DFT results

r²SCAN predicts that Zr₄Cu₃Ni₅Sn₄ in P4̄3m, no. 215 has a calculated electronic band gap of 0.00 eV.
PET-MAD-S 1.6 (machine-learned potential) predicts that cesium hexafluoroaurate in R3̄, no. 148 has an atomic volume of 17.8 Å³ per atom.
HISS+SOC gives AuIn2 in Fm-3m (+1.5% biaxial strain in the (110) plane) a near-Fermi-level density of states (DOS, window half-width ≈ 0.2 eV) of 0.283 states/eV per atom, a Fermi velocity averaged over the Fermi surface of 13.20 10⁵ m/s, a strain energy of 2.315 meV per atom and a ⟨σ_∥⟩ (tension positive) of 1.113 GPa.
SG4 predicts that Cd₄SSe₂Te in P4/mmm, no. 123 has a near-Fermi-level density of states (DOS, window half-width ≈ 0.2 eV) of 0.180 states/eV per atom, a G_H of 30.15 GPa, a Young's modulus (Voigt–Reuss–Hill average) of 78.93 GPa, an elastic stiffness constant C11 of 106.1 GPa, an elastic stiffness constant C12 of 60.24 GPa and an elastic stiffness constant C13 of 41.08 GPa.
GGA-PBEsol predicts that Al₂B₂P₃Sb in P3m1, no. 156 has an atomic volume of 16.6 Å³ per atom.
r2SCAN+rVV10 gives gray As in R-3m (+3% uniaxial strain along [11-20]) (remark: doubtful: the k-mesh, or the interpolation on it, may be too coarse) a near-Fermi-level density of states (DOS, window half-width ≈ 0.2 eV) of 0.074 states/eV per atom.
MACE-MPA-0 (machine-learned potential) gives Ti₃MoCo₂Si₃ in Amm2, no. 38 (biaxially strained by -1% in the (001) plane) a strain energy of 2.718 meV per atom and a ⟨σ_∥⟩ (tension positive) of -3.246 GPa.
r²SCAN predicts that Hf₇AlC₂N₂ in Pmm2, no. 25 (at 4 GPa) has a longest Hf bond length in the first coordination shell of 2.365 angstrom and a relative volume variation of -1.982 %.
mBJ predicts that Zn₅In₂S₈ in I4̄m2, no. 119 has a calculated minimum direct energy gap of 2.744 eV. As measured, Zn5In2S8 (P3m1) has a band gap of 2.88 eV (powder, diffuse reflectance).
HSE gives Cu₅WSi₄ in P4/mmm, no. 123 a ΔH_f of 0.37 eV atom⁻¹.
HSE predicts that MgY₂Ag in Amm2, no. 38 has a calculated electronic band gap of 0.00 eV.
rMS-RPBEl predicts that Cr₅Co in Cmmm, no. 65 (remark: doubtful) has a near-Fermi-level density of states (DOS, window half-width ≈ 0.2 eV) of 0.574 states/eV per atom, a spin polarization ratio near the Fermi energy of 60.24 % and a largest single-site spin moment (m_max) of 1.679 μ_B.
HSE06+D3(BJ) predicts that ZrTiSe₄ in P2/m, no. 10 (remark: doubtful: the gap is so narrow that the bands may be crossed or inverted) has a calculated minimum direct energy gap of 0.371 eV.
r2SCAN+rVV10 gives BNH₅Cl in Cmc2₁, no. 36 an atomic volume of 9.6 Å³ per atom. As measured, BNH5Cl (Cmc21) has a volume of 10.29 Å³/atom (150 K, diffraction).
GGA-PBEsol gives MgCdS₂ in Amm2, no. 38 (remark: doubtful) a hole effective mass (harmonic mean over directions) of 0.894 m_0.
SevenNet-0+D3(BJ) (machine-learned potential) gives Zn₂Al₂SiGeO₈F₂ in C2, no. 5 a ΔH_f of -2.44 eV atom⁻¹.
HSE gives fergusonite yttrium niobate (shear strain of +3.38% between the [100] and [010] directions) an average nearest-neighbor distance of 1.940 angstrom, a minimum first-shell distance around O of 1.840 angstrom and a longest O bond length in the first coordination shell of 1.912 angstrom.
r2SCAN-L predicts that RuAg in Pm-3m has a near-Fermi-level density of states (DOS, window half-width ≈ 0.2 eV) of 1.677 states/eV per atom and a Fermi velocity averaged over the Fermi surface of 3.318 10⁵ m/s.
GGA-PBEsol predicts that Pt₄SiGe₃ in Pm, no. 6 (biaxially strained by +2% in the (100) plane) has an atomic volume of 16.2 Å³ per atom.
GW (G0W0 from r2SCAN) gives HfSi3C4 in Amm2 (Amm2 order) an onset energy of strong light absorption (abs. coeff. 10/μm) of 3.322 eV, a reflectivity at 589 nm of 26.44 %, a 589 nm refractive index of 3.117, a 589 nm extinction coefficient of 0.000, a 193 nm refractive index of 2.800 and a 193 nm extinction coefficient of 1.946.
r2SCAN+D3(BJ) predicts that C₁₀H₆In₂F₄N₄ in C2/m, no. 12 has an average electron effective mass of 1.38 m_0.
PET-MAD-S 1.6 (machine-learned potential) predicts that Cd₃PbS₄ in Pm3̄m, no. 221 has a G_H of 31.82 GPa, a Young's modulus (Voigt–Reuss–Hill average) of 82.22 GPa, an elastic stiffness constant C11 of 120.2 GPa, an elastic stiffness constant C12 of 38.62 GPa, an elastic stiffness constant C44 of 26.92 GPa and an isotropic Poisson ratio (VRH) of 0.292.
GGA-PBEsol predicts that Pd4AuIn in C2/m (+0.8% biaxial strain in the (001) plane) has a calculated electronic band gap of 0.00 eV.
rev-vdW-DF2 gives ZrTaS2Te2 in P3m1 (-2.4% uniaxial strain along [1-100]) a near-Fermi-level density of states (DOS, window half-width ≈ 0.2 eV) of 0.589 states/eV per atom, a strain energy of 4.501 meV per atom and an axial stress under uniaxial loading (tensile positive) of -2.369 GPa.
HSE gives RbTlCu4Cl4I2 in Pm an average electron effective mass of 0.66 m_0.
DFT-LDA gives NpC₆ in P4/mmm, no. 123 (remark: not the ground state) a magnetization M of 0.00 μB per atom.
GGA-PBEsol gives Ga5N3O3 in Pmm2 (on the lattice of Al5N3O3) (remark: doubtful) a hole effective mass (harmonic mean over directions) of 1.944 m_0.
evGW0@r2SCAN predicts that Mg₄CdHgSe₆ in P1, no. 1 has a calculated minimum direct energy gap of 2.995 eV.
AM05 predicts that La₃Cr₂N₆ in I4/mmm, no. 139 (collinear AFM, moments changing sign from one (100) plane to the next) (remark: doubtful: a label or description may not fit the structure that was computed) has a largest single-site spin moment (m_max) of 0.818 μ_B.
r²SCAN predicts that Np2Rh2Zn in P4/mbm has a calculated electronic band gap of 0.00 eV.
EAM (force field) gives Ta2Co in I4/mcm (+3% uniaxial strain along [110]) a strain energy of 8.961 meV per atom and an axial stress under uniaxial loading (tensile positive) of 6.235 GPa.
PBEsol+DMFT predicts that GdCoPb₅ in P4/mmm, no. 123 (biaxially strained by +2% in the (001) plane) has a largest long-lived d-shell local moment in the paramagnetic state of 0.466 μ_B, a largest unscreened (instantaneous) d-shell local moment of 1.490 μ_B and a quasiparticle mass renormalization of 1.452.